Crystal, Symmetry, Case, Method, Remark, Result, experimental value
Cu8S5Se3, P3m1, -, PET-OMat-S (machine-learned potential), without LO-TO splitting, top optical phonon 308 cm⁻¹, -
TiCa₂SiO₆, "P4/mmm, tetragonal", +0.5% uniaxial strain along [110], DFT-PBE, -, mean electron mass 0.55 electron masses, -
HfWTe₈ (hafnium tungsten telluride), "P422, tetragonal", -, revTPSS, -, density of states within about 0.2 eV of the Fermi level 0.296 states/eV per atom, -
Hf₅SiN₈, "R3̄m, rhombohedral", at 10 GPa, DFT (LDA), -, mean electron mass 0.30 electron masses, -
TiTaSi4, F222, -, SCAN, -, density of states within about 0.2 eV of the Fermi level 0.233 states/eV per atom, -
PbCdI₄ (lead cadmium iodide), "P3m1, trigonal", -, DFT (LDA), -, volume 36.5 Å³ per atom, -
TiZr₂SSe₅, "Cm, monoclinic", at 1 GPa, PBE+D3(BJ), -, volume 22.1 Å³ per atom, -
MgSnS₂ (magnesium tin sulfide), -, two-dimensional crystal, DFT-r2SCAN, -, mean electron mass 0.29 electron masses, -
hexagonal close-packed aluminium, -, +4.5% shear strain between [1-100] and [11-20], DFT-PBEsol, -, shear stress 1.826 GPa, -
Mo₂W₂S₇Se, "Pm, monoclinic", -0.8% biaxial strain in the (001) plane, GFN1-xTB (tight binding), doubtful: it relaxed to a cell whose proportions differ from the given one's by over 8%, "hole mass (harmonic mean over directions) 0.890 m_e; energy relative to the unstrained cell 1.461 meV/atom; mean in-plane stress, positive in tension -1.699 GPa", -
P2Se3, -, "sheet, +2% uniaxial strain in its plane, at right angles to a shortest lattice vector", DFT-PBEsol, -, ionization potential 5.39 eV, -
ZrTiN₂ (zirconium titanium nitride), "P4/mmm, tetragonal", -1.2% biaxial strain in the (001) plane, DFT-PBEsol, -, density of states within about 0.2 eV of the Fermi level 0.418 states/eV per atom; mean Fermi velocity 7.156 10⁵ m/s, -
B₆NP₂As₃, "P3m1, trigonal", -, DFT-r2SCAN, -, density of states within about 0.4 eV of the Fermi level 0.027 states/eV per atom, -
MoTi₂Se₆ (molybdenum titanium selenide), "C2/m, monoclinic", -, r2SCAN+rVV10, -, density of states within about 0.2 eV of the Fermi level 0.550 states/eV per atom, -
NbRu, P4/mmm, at 12 GPa, DFT-PBEsol, -, lattice constant a 2.988 Å; lattice constant c 3.316 Å; density 10.88 g/cm³; mean distance to the nearest neighbour 2.685 Å; shortest distance from Ru to its first shell of neighbours 2.685 Å; longest distance from Ru to its first shell of neighbours 3.316 Å, "NbRu (β' martensite, tetragonal, P4/mmm) at ambient pressure: a = 3.106 Å (intermediate-temperature phase)"
rock-salt LaAs, Fm-3m, +0.5% uniaxial strain along [110], MACE-MPA-0 (machine-learned potential), -, volume 29.9 Å³ per atom, unstrained LaAs (Fm-3m): volume 29.09 Å³/atom (diffraction)
titanium, "Im3̄m, cubic", -, GFN1-xTB (tight binding), -, volume 17.7 Å³ per atom, "volume 17.68 Å³/atom (298 K, diffraction)"
scrutinyite (plumbic oxide), -, -, PET-OMat-S (machine-learned potential), -, volume 14.4 Å³ per atom, volume 13.49 Å³/atom (diffraction)
NiCd3, Pm-3m, -, DFT-PBE, -, density of states within about 0.2 eV of the Fermi level 0.406 states/eV per atom; mean Fermi velocity 9.056 10⁵ m/s; shear modulus (Hill average) 28.88 GPa; Young's modulus (Hill average) 78.92 GPa; elastic constant C11 118.2 GPa; elastic constant C12 88.67 GPa, -
KO3Br, R3m, -3% biaxial strain in the (0001) plane, DFT-PBE, -, lowest optical phonon at the zone centre (negative if imaginary) 62.85 cm⁻¹; mean electronic relative permittivity 2.767; long-wavelength refractive index (mean over directions) 1.663; birefringence (extraordinary less ordinary index) -0.135, "unstrained KO3Br (R3m): refractive index 1.678 (powder, at 589 nm, in the basal plane, grain immersion)"
tetragonal zirconium(IV) oxide, -, -, DFT-PBEsol, without LO-TO splitting, top optical phonon 641 cm⁻¹, "highest zone-centre phonon 648 cm⁻¹ (tetragonal, powder, Raman spectroscopy)"
pyrite-type CdSe₂, -, -, DFT-PBEsol, -, lowest optical phonon at the zone centre (negative if imaginary) 36.05 cm⁻¹; birefringence (extraordinary less ordinary index) 0.000, -
perovskite-type Rh₃YB, -, +1.5% biaxial strain in the (110) plane, DFT-PBE, -, "density of states within about 0.2 eV of the Fermi level 0.750 states/eV per atom; energy relative to the unstrained cell 6.324 meV/atom; mean in-plane stress, positive in tension 4.397 GPa", -
In2GaAsSb2, Pmn21, +1.2% uniaxial strain along [100], DFT-PBEsol, -, lattice constant a 4.469 Å; lattice constant b 13.26 Å; lattice constant c 6.184 Å; density 5.599 g/cm³; mean distance to the nearest neighbour 2.616 Å; shortest distance from As to its first shell of neighbours 2.459 Å, -